DFT results

Compound & Symmetry & Case & Functional & Remark & Result & experiment \\
\hline
In$_{2}$Ga$_{3}$P$_{4}$Sb & Cm & - & HSEsol & - & directional harmonic mean hole mass ⟨1/m$_{h}$*⟩⁻¹ 0.191 m0; energy of mixing ΔE$_{mix}$ (reference states: In$_{5}$P$_{4}$Sb and Ga$_{5}$P$_{4}$Sb, both in space group Cm) 8.658 meV atom⁻¹ & - \\
NbZr$_{4}$Zn$_{3}$ & P4/mmm & - & GGA-PBEsol & without LO-TO splitting & highest Γ-point phonon frequency 206 cm^-1 & - \\
Au$_{5}$Sn & P$\bar{1}$ & - & GGA-PBEsol & - & average volume per atom 17.9 Å^3/atom & Au5Sn (R32): volume 17.88 Å³/atom (diffraction) \\
TiNb$_{4}$ & C2/m & - & HSE06 hybrid DFT & - & calculated band gap E$_{g}$ 0.00 eV & - \\
Ga$_{2}$Se$_{2}$Te & I4$_{1}$md & -2% [001] uniaxial strain & HSE06 hybrid DFT & - & average volume per atom 29.0 Å^3/atom & unstrained Ga2Se2Te (I41md): volume 28.26 Å³/atom (diffraction) \\
NbLuS4 & P2/c & - & PET-MAD-S 1.6 (machine-learned potential) & - & average volume per atom 21.1 Å^3/atom & - \\
LiAgAl$_{2}$S$_{4}$ & I$\bar{4}$ & keeping the LiAgAl$_{2}$Se$_{4}$ lattice & HSE06 hybrid DFT & - & lowest optical phonon frequency at Γ (imaginary shown as negative) 52.59 cm^-1 & - \\
As$_{2}$Te$_{5}$ & C2/m & - & rVV10 & - & bulk modulus 28 GPa & - \\
VTiCN & R3m & under 7.5 GPa & SevenNet-l3i5 (machine-learned potential) & - & lowest optical phonon frequency at Γ (imaginary shown as negative) 146.1 cm^-1 & - \\
BaIn$_{2}$O$_{4}$ & I4$_{1}$/amd & - & rev-vdW-DF2 & - & calculated smallest valence-to-conduction band gap at the same k-point 1.791 eV & BaIn2O4 (monoclinic, P21/c): band gap 2.8 eV (powder, diffuse reflectance) \\
Sr2CaBN3 & P4/mmm & - & GGA-PBEsol & - & directional harmonic mean hole mass ⟨1/m$_{h}$*⟩⁻¹ 0.621 m0 & - \\
Nb$_{4}$InGeN$_{2}$ & P$\bar{6}$m2 & - & PET-OMat-S (machine-learned potential) & - & c$_{44}$ 109.8 GPa; isotropic Poisson ratio (VRH) 0.305; longitudinal sound velocity v$_{l}$ (polycrystalline) 5.647 km/s; speed of sound (shear waves, polycrystal) 2.991 km/s; θ$_{D}$ from elastic constants 402.1 K & - \\
ScAl$_{2}$In$_{3}$Se$_{6}$ & Cm & - & GGA-PBEsol & - & Hill shear modulus 25.83 GPa; Young's modulus (Voigt–Reuss–Hill average) 66.18 GPa; maximum zone-centre vibrational frequency of the computational cell 315.2 cm^-1; energy of mixing ΔE$_{mix}$ (reference states: ScInSe$_{2}$ and AlInSe$_{2}$, both in space group R3m) 19.66 meV atom⁻¹; isotropic Poisson ratio (VRH) 0.281; longitudinal sound velocity v$_{l}$ (polycrystalline) 3.942 km/s & - \\
BaHgAsH & P4/nmm & biaxial ε$_{∥}$ = -1%, (001) plane & r2SCAN meta-GGA & - & average volume per atom 23.0 Å^3/atom & - \\
Cs$_{2}$CoRhS$_{4}$ & Imm2 & - & AM05 & - & total magnetic moment per atom 0.16 μ_B/atom & - \\
Y$_{2}$PdGe & Amm2 & - & MACE-MPA-0 (machine-learned potential) & - & bulk modulus 76 GPa & - \\
Sr$_{2}$Cu$_{2}$PAs & P$\bar{6}$m2 & - & HSE06 hybrid DFT & - & average volume per atom 21.7 Å^3/atom & - \\
K$_{2}$CaCdBi$_{2}$ & P$\bar{4}$m2 & - & HISS & - & calculated band gap E$_{g}$ 0.80 eV & - \\
Ti$_{3}$MoW$_{2}$Ge$_{2}$Si & Amm2 & - & HSE06 hybrid DFT & - & longitudinal sound velocity v$_{l}$ (polycrystalline) 5.848 km/s; speed of sound (shear waves, polycrystal) 3.115 km/s; θ$_{D}$ from elastic constants 417.6 K & - \\
CeSnO$_{4}$ & P4/mmm & biaxial ε$_{∥}$ = -1.5%, (001) plane & rVV10+U+SOC & - & energy relative to the unstrained structure 7.366 meV atom⁻¹; mean in-plane stress σ$_{∥}$ (positive = tensile) -6.259 GPa & - \\
Sn$_{7}$C$_{3}$ & Imm2 & - & r2SCAN meta-GGA & - & mass density 6.327 g/cm3; mean nearest-neighbor separation 2.342 Å; a 3.545 Å; lattice constant b 3.559 Å; lattice parameter c 36.07 Å; mean distance between the Sn site and its first-shell neighbors 2.623 Å & - \\
Rb$_{4}$Li$_{2}$BiSb & Amm2 & +1.5% [001] uniaxial strain & HSE06 hybrid DFT & - & calculated smallest valence-to-conduction band gap at the same k-point 1.200 eV; energy relative to the unstrained structure 0.450 meV atom⁻¹; axial stress under uniaxial loading (tensile positive) 0.236 GPa & - \\
La$_{2}$MgO$_{2}$ & I4/mmm & - & GGA-PBEsol & - & electronic DOS in a window of about ±0.2 eV centered on the Fermi energy 0.795 states/eV per atom; Hill shear modulus 22.37 GPa; Young's modulus (Voigt–Reuss–Hill average) 57.11 GPa; c$_{11}$ 100.5 GPa; c$_{12}$ 32.48 GPa; c$_{13}$ 32.69 GPa & - \\
CsLiCu$_{2}$Br$_{4}$ & I222 & +1% [100] uniaxial strain & r2SCAN meta-GGA & - & energy relative to the unstrained structure 0.150 meV atom⁻¹; axial stress under uniaxial loading (tensile positive) 0.149 GPa & - \\
Hg$_{2}$Pb$_{2}$TeSe$_{3}$ & Fmm2 & - & r2SCAN meta-GGA & - & average volume per atom 35.9 Å^3/atom & - \\
Ge4SnSSe4 & R3m & +2.25% uniaxial strain along [1-100] & r2SCAN+rVV10 & - & energy relative to the unstrained structure 2.047 meV atom⁻¹; axial stress under uniaxial loading (tensile positive) 1.121 GPa & - \\
Rb$_{2}$NiBr$_{5}$ & I4mm & - & r2SCAN meta-GGA & doubtful & directional harmonic mean hole mass ⟨1/m$_{h}$*⟩⁻¹ 1.626 m0 & - \\
ZrTiMoCu & F$\bar{4}$3m & - & MS-PBEl & - & average volume per atom 16.4 Å^3/atom & - \\
Na$_{2}$K$_{2}$SSe & P4mm & - & WC & - & calculated smallest valence-to-conduction band gap at the same k-point 1.611 eV & - \\
Na$_{7}$SbO$_{6}$ & R3 & - & HSE06 hybrid DFT & - & calculated band gap E$_{g}$ 3.55 eV & - \\
copper metastannate & Pmma & - & HSE06+D3(BJ) & - & highest spin moment of any atom 0.789 Bohr magnetons & - \\
Zn$_{2}$SnPbSb$_{4}$ & I$\bar{4}$ & - & N12 & - & formation energy from the elements 0.05 eV per atom & - \\